Computed values

Q: What does PET-OMat-S (machine-learned potential) give for Mn3ZnSSe3 in Pm, No. 6?
A: The lowest Γ-point phonon frequency excluding acoustic modes (imaginary reported as negative) is 46.13 cm^-1.

Task: estimate the PBE result for high tridymite (SiO2).
Answer: heat of formation -2.7 eV/atom
In experiments on SiO2 (alpha, P3121), the formation enthalpy is -910.94 kJ/mol (298 K).

Task: estimate the LDA result for GaN.
Answer: calculated bandgap energy 2.1 eV
As measured, it has a band gap of 3.39 eV (2H, 300 K).

Task: estimate the PBEsol result for ScPdSn in F-43m, No. 216 (with the lattice vectors of ThPdSn).
Answer: lowest Γ-point phonon frequency excluding acoustic modes (imaginary reported as negative) 95.94 cm^-1

Task: estimate the PBE result for AuCu3-type ScIn3.
Answer: K0 56 GPa

Q: What does PBEsol give for SnSiC2 in P3m1?
A: The harmonic mean of the directional hole effective masses is 0.513 m0, the Hill-averaged shear modulus GH is 117.3 GPa, the E_VRH is 286.1 GPa, the c11 is 339.1 GPa and the c12 is 92.98 GPa.

Task: estimate the PBE+D3(BJ) result for InTe in P63/mmc.
Answer: lowest Γ-point phonon frequency excluding acoustic modes (imaginary reported as negative) 17.39 cm^-1

Q: What does PET-MAD-S 1.6 (machine-learned potential) give for Si8Ge7C in F-43m, No. 216 ((001) in-plane biaxial strain of +1%)?
A: The mean atomic volume is 20 Å³/atom.

Q: What does GLLB-SC give for Sn3N4 in I-43d, No. 220?
A: The electron effective mass m* is 0.12 m0.

Task: estimate the SevenNet-l3i5 (machine-learned potential) result for La2ScAlO6 in P4/mmm, No. 123 (at p = 10 GPa).
Answer: mean atomic volume 12 Å³/atom

Task: estimate the PBE result for CdS in P63/mmc (+1% biaxial strain in the (11-20) plane).
Answer: mean atomic volume 21 Å³/atom
Measurements on unstrained CdS (F-43m) find a volume of 24.81 Å³/atom (diffraction).

Task: estimate the PBE result for MgSnZn2O4 in P-42m (-1.6% uniaxial strain along [001]).
Answer: strain-induced change in total energy 0.618 meV atom⁻¹

Q: What does PBE give for Hf3Ti5N8 in P4mm?
A: The ρ is 8.751 g/cc, the average nearest-neighbor distance is 2.117 Å, the unit-cell edge length a is 4.384 Å and the c lattice constant is 8.756 Å.

Q: What does PET-MAD-S 1.6 (machine-learned potential) give for B2NP in R3m, No. 160?
A: The lowest Γ-point phonon frequency excluding acoustic modes (imaginary reported as negative) is 308.1 cm^-1.

Q: What does PET-MAD-S 1.6 (machine-learned potential) give for Cs6ZnSnS6 in Cm?
A: The Hill-averaged shear modulus GH is 6.69 GPa and the E_VRH is 17.80 GPa.

Q: What does MACE-MPA-0 (machine-learned potential) give for Sr2ZrSnO6 in Amm2?
A: The K0 is 134 GPa.

Q: What does rev-vdW-DF2 give for Au?
A: The c44 is 30.69 GPa, the Poisson's ratio (Hill) is 0.437, the longitudinal sound velocity vl (polycrystalline) is 3.138 km/s, the speed of sound (shear waves, polycrystal) is 1.048 km/s and the θD^el is 136.7 K.
Experimentally, it has a C44 of 41.5 GPa (fcc, single crystal, 298 K, adiabatic), a Poisson's ratio of 0.425 (fcc, 293 K), a longitudinal speed of sound of 3.24 km/s (approximate), a transverse speed of sound of 1.2 km/s (approximate) and a Debye temperature of 165 K (compiled low-temperature limit).

Q: What does PBE+D3(BJ) give for Pt3Se4S2 in R3 (+1% biaxial strain in the (0001) plane)?
A: The unit-cell edge length a is 6.485 Å, the c lattice constant is 14.13 Å, the ρ is 9.341 g/cc, the average nearest-neighbor distance is 2.472 Å, the shortest Pt–neighbor distance in the first coordination shell is 2.437 Å and the longest Pt–neighbour distance in the first coordination sphere is 2.533 Å.

Q: What does PBE give for Mn5Ga3Al2 in C2/m, No. 12?
A: The heat of formation is -0.2 eV/atom.

Task: estimate the rev-vdW-DF2 result for MoVS4 in P-6m2, No. 187 (-2% uniaxial strain parallel to [1-100]).
Answer: mean atomic volume 17 Å³/atom

Q: What does PET-MAD-S 1.6 (machine-learned potential) give for MgCd2S3 in P6_3mc, No. 186 ((10-10) in-plane biaxial strain of +1%)?
A: The strain-induced change in total energy is 1.168 meV atom⁻¹ and the avg. in-plane stress (+ = tension) is 0.771 GPa.

Q: What does PBE+D3(BJ) give for NaLiSb2F12 in R-3m (remark: doubtful: it includes the strain energy of another functional's geometry)?
A: The heat of formation is -2.4 eV/atom.

Task: estimate the PBE result for Pd2ScHg in Fm-3m, No. 225.
Answer: N(E) within ~0.2 eV of EF 0.597 states/eV per atom

Task: estimate the PBE result for CuPt-ordered Ga2AsSb.
Answer: heat of formation -0.2 eV/atom